Calculated properties

AuSb4P5 (P-1)
functional: r2SCAN+rVV10
mean atomic volume: 24 A^3/atom

Fe2Pd3CuAl6 (P-3m1)
functional: r2SCAN meta-GGA
bulk elastic modulus: 152 GPa

NiO (Fm-3m), start: r²SCAN
functional: spin-polarised G₀W₀@r2SCAN (with r2SCAN+U's spin-orbit coupling added)
spin–orbit-corrected G₀W₀(r²SCAN) bandgap: 3.65 eV
CBM exchange splitting Δ_ex (G₀W₀/r²SCAN + SOC): 0.00 eV
position of the lowest empty d state relative to the CBM from r²SCAN-based G₀W₀ with spin-orbit coupling: 0.24 eV

MgTe (F-43m)
functional: r2SCAN meta-GGA
formation enthalpy: -1.1 eV atom⁻¹
measured: MgTe (wurtzite (B4), P63mc): formation enthalpy -208 kJ/mol (298 K)

indium carbide InC2 (Immm)
functional: r2SCAN+rVV10
total magnetic moment per atom: 0.0 μB/atom

CuNiO3 (Imm2)
functional: r2SCAN meta-GGA
mean atomic volume: 9 A^3/atom

W2CuSn intermetallic (Pm)
functional: r2SCAN meta-GGA
formation enthalpy: 0.1 eV atom⁻¹

LiCdBi intermetallic (F-43m), (331) facet
functional: r2SCAN+D4
remark: perhaps lowered by a distortion
surface energy: 0.5 J/m^2

V2OS3 (P2_1/m)
functional: r2SCAN meta-GGA
mean atomic volume: 18 A^3/atom

potassium vanadium iodide KV2I6 (C2/m)
functional: r2SCAN+U+rVV10
formation enthalpy: -0.9 eV atom⁻¹

AlPO4 (P-6m2)
functional: SCAN
formation enthalpy: -2.2 eV atom⁻¹
measured: AlPO4 (P3221): formation enthalpy -1734 kJ/mol, or -2.995 eV/atom (298.15 K, HF solution calorimetry of Juza et al.)

Sn3Bi2 intermetallic (C2/c)
functional: r2SCAN+rVV10
total magnetic moment per atom: 0.0 μB/atom

yttrium vanadium telluride Y2VTe5 (R-3m)
functional: r2SCAN+rVV10
crystal density: 5.70 g/cm³
decomposition energy (negative if stable): 166 meV per atom
cohesive energy of the solid: 4.36 eV atom⁻¹
electronic density of states at the Fermi level N(E_F): 0.27 per eV per atom

copper arsenide Cu3As2 (R-3m)
functional: r2SCAN+rVV10
mean atomic volume: 16 A^3/atom

Zr2Fe3Co intermetallic (R-3m)
functional: r2SCAN+rVV10
mean atomic volume: 15 A^3/atom

cobalt gold telluride CoAu2Te5 (P-3m1)
functional: r2SCAN+rVV10
formation enthalpy: 0.0 eV atom⁻¹

barium sulfide BaS2 (I4/mmm)
functional: r2SCAN meta-GGA
mean atomic volume: 29 A^3/atom
measured: BaS2 (C2/c): volume 29.04 Å³/atom (diffraction)

CoNi4Rh6Be4Al (P4/mmm)
functional: r2SCAN meta-GGA
remark: the magnetic order is undecided
total magnetic moment per atom: 0.4 μB/atom

SrB4O7 (P41212)
functional: HSE06 hybrid DFT
calculated VBM–CBM gap: 9.2 eV
measured: SrB4O7 (orthorhombic Pmn21): optical gap 10.33 eV (optical absorption edge)

ordered In0.375Al0.625As (Pm)
functional: HSE06, with r2SCAN's spin-orbit correction
calculated absorber band gap in the cell: 1.72 eV

Na6Ag6ClF23 (Cm)
functional: r2SCAN meta-GGA
crystal density: 4.26 g/cm³
decomposition energy (negative if stable): 17 meV per atom
cohesive energy of the solid: 3.08 eV atom⁻¹

As2Te3 (P6_3)
functional: r2SCAN+D4
mean atomic volume: 35 A^3/atom
measured: As2Te3 (C2/m): volume 28.35 Å³/atom (300 K, diffraction)

Cd2Ga3P3Se2 (C2)
functional: r2SCAN+rVV10
total magnetic moment per atom: 0.0 μB/atom

lanthanum platinum oxide La2PtO5 (C2/c)
functional: r2SCAN meta-GGA
mean atomic volume: 15 A^3/atom

Hf2P (P-62m)
functional: r2SCAN+rVV10
formation enthalpy: -1.0 eV atom⁻¹

ZrV2O5 (P21/c)
functional: r2SCAN+U
total magnetic moment per atom: 0.0 μB/atom

V3Mn3RuGa (R-3m)
functional: r2SCAN meta-GGA
formation enthalpy: -0.3 eV atom⁻¹

ZrMn2GaGe (I4mm)
functional: r2SCAN meta-GGA
maximum local magnetic moment: 3.39 μ_B
μ_0M: 0.00 T
absolute value of the spin polarization at E_F: 0.00 %
min(E_non-FM) − E_FM: -36.7 meV per magnetic atom

LaCF (C2/m)
functional: r2SCAN+rVV10
crystal density: 5.74 g/cm³
decomposition energy (negative if stable): -33 meV per atom
cohesive energy of the solid: 6.52 eV atom⁻¹
electronic density of states at the Fermi level N(E_F): 0.27 per eV per atom

Y2Rh3AuHg2 (Cmmm)
functional: r2SCAN+rVV10
mean atomic volume: 18 A^3/atom

barium yttrium titanium oxide BaY2TiO6 (R3)
functional: r2SCAN meta-GGA
crystal density: 5.56 g/cm³
cohesive energy of the solid: 6.73 eV atom⁻¹

Pd6Hg9ZnTe2 (P-4m2)
functional: r2SCAN+rVV10
mean atomic volume: 22 A^3/atom